Calculated properties

Experimentally, MgCO3 (R-3c) has a bulk modulus of 117 GPa (magnesite, single crystal, high-pressure single-crystal XRD).
Task: estimate the PBE0, Reuss's bound, as under hydrostatic pressure result for magnesite (magnesium carbonate).
Answer: B0 109 GPa